Calculated properties

With HSE06+D3(BJ), we obtain for monoclinic ordered Hf$_{0.5}$Ti$_{0.5}$Se$_{2}$ in P2/m, #10 ((100) biaxial strain, ε = -1%) a ΔE vs. the undeformed cell of 2.260 meV/atom and a ⟨σ$_{∥}$⟩ (tension positive) of -1.624 GPa.
Calculations on monoclinic In$_{2}$AlGaSe$_{4}$ in Cm, #8 with rSCAN yield a theoretical E$_{gap}$ of 1.03 eV.
With MS0, we obtain for trigonal SrMgAu$_{2}$Ge$_{2}$ in P$\bar{3}$m1, #164 a density of states N(E) averaged over approximately E$_{F}$ ± 0.2 eV of 0.346 states/eV per atom.
Calculations on orthorhombic Ti$_{2}$WPd in Immm, #71 with DFT (r2SCAN) yield a density of states N(E) averaged over approximately E$_{F}$ ± 0.4 eV of 0.518 states/eV per atom and a largest normal-mode wavenumber at the simulation cell's Brillouin-zone center of 300.2 1/cm.
Calculations on tetragonal FeAgNi in I4mm, #107 with DFT (LDA) yield a net magnetic moment μ of 1.08 μB/atom.
Calculations on monoclinic Na$_{2}$H$_{2}$ClF$_{3}$ in Pm, #6 ((001) biaxial strain, ε = +3%) with MACE-MPA-0 (machine-learned potential) (remark: without LO-TO splitting) yield a maximum zone-center phonon frequency (no LO-TO splitting) of 1649 1/cm.
Calculations on tetragonal Ti$_{2}$NbSi$_{2}$ in P4/mbm, #127 (-1.5% [110] uniaxial strain) with HSE12s+SOC yield a theoretical E$_{gap}$ of 0.00 eV.
Calculations on trigonal SrRuTeO$_{6}$ in P312, #149 (-0.8% [0001] uniaxial strain) with DFT (r2SCAN) (remark: without LO-TO splitting) yield a maximum zone-center phonon frequency (no LO-TO splitting) of 674 1/cm.
With PET-OMAD-S (machine-learned potential), we obtain for monoclinic Ag$_{3}$BiSe$_{4}$ in C2/m, #12 a V/N of 22.2 A^3/atom.
With DFT (PBEsol), we obtain for L10 CoPt (+1.2% [110] uniaxial strain) a V/N of 13.0 A^3/atom. As measured, unstrained CoPt (P4/mmm) has a volume of 13.34 Å³/atom (diffraction).
With DFT (PBEsol), we obtain for monoclinic Si$_{2}$Ge$_{3}$C in Cm, #8 a density of states N(E) averaged over approximately E$_{F}$ ± 0.2 eV of 0.087 states/eV per atom, a Voigt–Reuss–Hill shear modulus of 66.88 GPa, a Young's modulus E in the Hill approximation of 164.4 GPa, a Poisson's ratio (Voigt–Reuss–Hill average) of 0.229, a Vickers hardness predicted by an empirical model of 10.10 GPa and a longitudinal wave speed c$_{L}$ in a polycrystal of 6.448 km s⁻¹.
With DFT (LDA), we obtain for t-HfO$_{2}$ a V/N of 10.6 A^3/atom. In experiments on HfO2 (P21/c), the volume is 11.53 Å³/atom (diffraction).
Calculations on Cu2HgSnTe4 in I-42m, #121 (strained +0.75% in shear between [110] and [001]) with DFT (r2SCAN) (remark: without LO-TO splitting) yield a maximum zone-center phonon frequency (no LO-TO splitting) of 186 1/cm.
With DD-r2SCANH, we obtain for orthorhombic Al$_{4}$S$_{4}$TeSe in Imm2, #44 a theoretical E$_{g}$ (direct) of 4.447 eV.
With DFT (PBEsol), we obtain for trigonal AlSiCN in P3m1, #156 ((11$\bar{2}$0) biaxial strain, ε = +3%) a V/N of 10.9 A^3/atom.
Calculations on tetragonal Ag$_{2}$NaAsSe$_{4}$ in I$\bar{4}$, #82 with HSEsol yield a V/N of 26.6 A^3/atom.
With PET-OMat-S (machine-learned potential), we obtain for monoclinic La$_{2}$AlIn$_{3}$Te$_{6}$ in Cm, #8 a V/N of 35.5 A^3/atom.
Calculations on 3R-NbSe$_{2}$ (-1.5% [11$\bar{2}$0] uniaxial strain) with DFT (LDA) yield a density of states N(E) averaged over approximately E$_{F}$ ± 0.2 eV of 0.861 states/eV per atom, an average band velocity magnitude at E$_{F}$ of 2.676 10⁵ m/s, a ΔE vs. the undeformed cell of 2.225 meV/atom and a uniaxial stress (+ tensile, − compressive) of -2.197 GPa.
Calculations on monoclinic BaSnHgO$_{2}$Cl$_{2}$ in Cm, #8 with DD-r2SCANH yield a theoretical E$_{g}$ (direct) of 4.412 eV.
Calculations on cubic Ba$_{2}$FeTaO$_{6}$ in Fm$\bar{3}$m, #225 with r2SCAN+rVV10 (remark: not the ground state) yield a ΔE$_{f}$ of -2.99 eV/atom.
Calculations on tetragonal Hf$_{5}$Ta$_{3}$V$_{4}$ in I4mm, #107 with rVV10 (remark: doubtful: it includes the strain energy of another functional's geometry) yield an alloy formation enthalpy from the P4/nmm parent compounds Ta$_{2}$V and Hf$_{2}$V of 53.49 meV/atom.
With hybrid DFT (HSE06), we obtain for orthorhombic Ti$_{2}$TaAl$_{3}$ in Cmmm, #65 a V/N of 16.1 A^3/atom.
With hybrid DFT (HSE06), we obtain for FeSi-type RuSi in P2$_{1}$3, #198 ((001) biaxial strain, ε = +2.25%) a theoretical E$_{gap}$ of 0.57 eV. When unstrained RuSi (P213) is measured, the band gap is 0.31 eV (activated resistivity).
Calculations on trigonal KIrS$_{2}$ in P3m1, #156 with PET-OMat-S (machine-learned potential) yield a ΔE$_{f}$ of -0.61 eV/atom.
Calculations on tetragonal Mn$_{4}$Pd$_{4}$Ge in I4/mmm, #139 with DFT (PBEsol) (remark: not the ground state) yield a V/N of 14.1 A^3/atom.
Calculations on MgIrP in P-6m2 with DFT (LDA) (remark: doubtful) yield an average band velocity magnitude at E$_{F}$ of 6.024 10⁵ m/s.
With rVV10, we obtain for triclinic Ge$_{3}$Se$_{2}$S in P$\bar{1}$, #2 (remark: doubtful: it relaxed to a cell whose proportions differ from the given one's by over 8%) a Voigt–Reuss–Hill shear modulus of 18.06 GPa, a Young's modulus E in the Hill approximation of 45.28 GPa, a largest normal-mode wavenumber at the simulation cell's Brillouin-zone center of 280.8 1/cm, an alloy formation enthalpy from the R$\bar{3}$m parent compounds GeSe and GeS of 1.065 meV/atom and a Poisson's ratio (Voigt–Reuss–Hill average) of 0.253.
Calculations on trigonal Rb$_{2}$LiAlF$_{6}$ in P$\bar{3}$m1, #164 ((11$\bar{2}$0) biaxial strain, ε = -3%) with hybrid DFT (HSE06) yield a theoretical E$_{g}$ (direct) of 9.410 eV, a ΔE vs. the undeformed cell of 6.100 meV/atom and a ⟨σ$_{∥}$⟩ (tension positive) of -2.277 GPa.
With rVV10, we obtain for orthorhombic SnCdSeTe in Pmn2$_{1}$, #31 a density of states N(E) averaged over approximately E$_{F}$ ± 0.2 eV of 0.286 states/eV per atom, a Voigt–Reuss–Hill shear modulus of 19.65 GPa, a Young's modulus E in the Hill approximation of 51.06 GPa and a Poisson's ratio (Voigt–Reuss–Hill average) of 0.299.
With hybrid DFT (HSE06), we obtain for tetragonal Pd$_{2}$AgAl in P4/mmm, #123 a ΔE$_{f}$ of -0.75 eV/atom.
With r2SCAN+D4, we obtain for monoclinic Cs$_{2}$Ac$_{2}$SeS$_{3}$ in Pm, #6 (uniaxial ε_[100] = +1.6%, ε$_{⊥}$ = 0) an orientationally averaged electronic relative permittivity ε$_{r}$,∞ of 4.170 and a direction-averaged n(0) of 2.042.
Calculations on Cu2InMnSe4 in I-42m, #121 with DFT (PBEsol) yield a B$_{0}$ of 66 GPa.